Simulation summary

Formula	Symmetry	Case	Functional	Remark	Result	experiment
GeSiCSn	R3m	substitutional In on the Si site (InSi), 1 out of 7	PBEsol	-	near-Fermi-level density of states (DOS, window half-width ≈ 0.4 eV) 0.127 states/eV per atom	-
KNa2AuO2	Pnnm	-	PBE+D3	doubtful: it includes the strain energy of another functional's geometry	heat of formation -1.1 eV/atom	-
Mg2H2O3	P-3m1	-	revTPSS	-	calculated minimum direct band gap 4.388 eV	-
Ag3Au	-	(111) film, about 9 Å thick, with Al for the outermost Au	PBEsol	-	E_vac − E_F 4.7 eV	-
NbTiSi4	F222	(110) surface, 8.3 Å thick layer	PW91	doubtful: it includes the strain energy of another functional's geometry	surface energy σ 2.3 J/m2	-
ordered Mg0.5Cd0.25Zn0.25O	Cm	(010) surface, 8.4 Å thick layer	HSE06	-	electron affinity χ 3.6 eV	-
MoTiN	I4_1md	(110) surface, 4.4 Å thick layer	PBEsol	-	E_vac − E_F 3.7 eV	-
W3NbS7Se	P3m1	neutral S vacancy defect (VS) (site 5 of 7), 36-atom supercell, elemental reference states	PBE+D3(BJ)	-	E_f 3.6 eV	-
Co2InNa3O6	C2/m	-	PBEsol	-	transverse wave speed c_T in a polycrystalline solid 3.652 km s⁻¹; Debye temperature Θ_D from the average sound velocity 554.8 K	-
SnPb3I8	P2/m	two-dimensional crystal, layer number N = 1	PBE0@PBE	doubtful: the step to a band edge, which was taken from another method's bands, may not hold here	calculated bandgap energy 3.6 eV	-
ordered Ta0.5Nb0.5S1.5Se0.5	P3m1	neutral Nb vacancy defect (VNb), 24-atom supercell, elemental reference states	PET-OMAD-S (machine-learned potential)	doubtful: it includes the strain energy of another functional's geometry	E_f 5.9 eV	-
rock-salt InN	Fm-3m	(001) surface, 4.7 Å thick layer	PBEsol	-	near-Fermi-level density of states (DOS, window half-width ≈ 0.2 eV) 0.105 states/eV per atom	-
ordered Sn0.25Ge0.25Si0.5O2	P1	-	SevenNet-0+D3(BJ) (machine-learned potential)	-	K_0 18 GPa	-
CuNi2Ir	Pmmm	(110) surface, 4.2 Å thick layer	PBE	-	near-Fermi-level density of states (DOS, window half-width ≈ 0.2 eV) 1.788 states/eV per atom	-
ordered In0.75Ga0.25Te0.5Se0.25S0.25	-	two-dimensional crystal	PBE+D3(BJ)	doubtful: it includes the strain energy of another functional's geometry	heat of formation -0.3 eV/atom	-
NbWTe4	Pmn21	-	PBEsol	-	mean atomic volume 25 A^3/atom	-
ZnBaPF	P4/nmm	-	PET-MAD-S 1.6+D3(BJ) (machine-learned potential)	-	mean atomic volume 20 A^3/atom	volume = 20.42 Å³/atom (293 K, diffraction)
CuSe	-	(110)-oriented slab, roughly 8 angstroms thick	PBEsol	-	E_vac − E_F 5.6 eV	-
In2AuSb3	Imm2	(010) surface, 20.9 Å film	PBE	-	E_vac − E_F 4.7 eV	-
alpha-GeS	-	two-dimensional crystal, 3-layer slab	rev-vdW-DF2	-	mean NN distance 2.445 Å; thickness t measured between outermost atomic centres 13.18 Å; mean spacing of neighbouring layers 5.274 Å	-
InBP2	R3m	substitutional Hg on the In site (HgIn), 1 out of 7	PBE	-	near-Fermi-level density of states (DOS, window half-width ≈ 0.4 eV) 0.145 states/eV per atom	-
ordered In0.25Ga0.75S	P3m1	substitutional Si on the Ga site (SiGa) (site 2 of 3), 1 out of 12	LDA	doubtful	total magnetic moment per cell 0.012 μ_B; highest spin moment of any atom 0.002 μ_B	-
ordered Sc0.8In0.2N	I4/mmm	(110) surface, 6.8 Å thick layer	PBE	-	electron affinity χ 2.8 eV	-
CdTiBrCl5	-	sheet	PBE	-	electron affinity χ 5.7 eV	-
In3P2Sb	P3m1	substitutional Se on the Sb site (SeSb), 1 out of 4	PBEsol	-	calculated E_LUMO − E_HOMO 0.000 eV	-
Cd3ZnO4	C2/m	(010) surface, 4.9 Å film	PBEsol	doubtful: the gap is so narrow that the bands may be crossed or inverted	calculated bandgap energy 0.1 eV	bulk Cd3ZnO4 (alloy, Fm-3m): optical gap = 2.8 eV
In6N5P	P3m1	-	GFN1-xTB (tight binding)	-	K_0 71 GPa	-
4H-SiC	-	(10-10) surface, 5.4 Å thick hydrogen-passivated film	PBE	-	nucleus-to-nucleus film thickness excluding hydrogen atoms 4.435 Å; minimum pair distance r_min (H atoms omitted) 1.883 Å	-
spinel WNa2O4	-	-	PBEsol	-	⟨ε_∞⟩ 2.870; directionally averaged long-wavelength refractive index 1.694; birefringence (n_e − n_o) 0.000	refractive index = 1.679 (powder, at 589 nm, grain immersion)
PbCdTe2	R-3m	-	PBE	-	unit cell dimension a 4.492 Å; unit-cell parameter c 21.93 Å; theoretical density 7.472 g/cc; mean NN distance 3.130 Å; minimum interatomic distance 3.085 Å	-
HfSiC2	R3m	-	PBEsol	-	calculated largest energy gap near the Fermi level 1.191 eV; calculated E_LUMO − E_HOMO 1.191 eV	-
ordered Zr0.5Ti0.5GeSi	C2	(100) surface, 8.7 Å thick layer	PBEsol	-	E_vac − E_F 4.1 eV	-